Simulation summary

Crystal, Space group, measured, Functional, Remark, Volume [Å³/atom]
Hf2AlN, R-3m, -, PET-OMat-S (machine-learned potential), -, 16
LaCuGa6, P4/mmm, -, r2SCAN meta-GGA, -, 19
LaIn2ScO6, P1, -, SevenNet-l3i5 (machine-learned potential), -, 14
Pt3Zn2, P4/mmm, -, r2SCAN meta-GGA, -, 14
monoclinic Mg3CdZn2Te6, Cm, -, DFT (PBEsol), -, 32
triclinic Na2Li2SnO4, P-1, -, r2SCAN meta-GGA, -, 12
GeSb2Te4, Pbam, -, r2SCAN+rVV10, -, 33
rhombohedral MnSc2FeO6, R-3, -, r2SCAN meta-GGA, not the ground state, 11
tetragonal Mg2CdZn2Se5, I-4m2, -, DFT (PBEsol), -, 25
orthorhombic LuAlSi, Cmcm, -, MACE-MPA-0 (machine-learned potential), -, 19
CdHg6SeTe2S4, Cm, -, CAM-B3LYP, -, 29
monoclinic Ga2In8AsP3Sb6, Pm, -, r2SCAN meta-GGA, -, 30
trigonal NiPtBi2, P-3m1, -, r2SCAN+rVV10, -, 21
InAl3As2Sb2, Cm, -, r2SCAN meta-GGA, -, 27
orthorhombic HfTiV2Mo8, Pmm2, -, DFT (PBEsol), -, 16
HfFeGe, P4/nmm, -, r2SCAN meta-GGA, -, 16
orthorhombic GaAlSb2, Pmn21, -, r2SCAN meta-GGA, -, 29
orthorhombic Mn2Al, Fmmm, -, r2SCAN meta-GGA, -, 11
orthorhombic MnFe5Ni4, Pmmm, -, SevenNet-0 (machine-learned potential), -, 11
orthorhombic AgSbS2, Pnma, AgSbS2 (C2/c): volume 23.17 Å³/atom (diffraction), HSE06 hybrid DFT, -, 24
orthorhombic CsRb3Ge2Cl6Br2, Amm2, -, DFT (PBEsol), -, 32
orthorhombic MgCd2Sc3Ta3, Fmm2, -, DFT (PBEsol), -, 20
Sc4Te3S9, Cm, -, rev-vdW-DF2, -, 20
YZr4Ru5, P4/mmm, -, MACE-MPA-0 (machine-learned potential), -, 18
epsilon-InSe, -, -, r2SCAN+D3(BJ), -, 30
tetragonal HfAgZn, P4/nmm, -, SevenNet-0 (machine-learned potential), doubtful: it relaxed to a cell whose proportions differ from the given one's by over 8%, 18
monoclinic Ba6RuPtPd8Au8, P2, -, HSE06 hybrid DFT, -, 22
La3Ni2N3P2, I4/mmm, -, HSE03, -, 15
monoclinic Pt2Co3NiCu6, Cm, -, EAM (force field), -, 12
orthorhombic Y6Rh4Zn5Au, Amm2, -, PET-OMAD-S (machine-learned potential), -, 20
cubic Pd12Al3Cd, Im-3m, -, PET-OMat-S (machine-learned potential), -, 15
Na2Tl3Br5, C2/m, -, r2SCAN meta-GGA, -, 33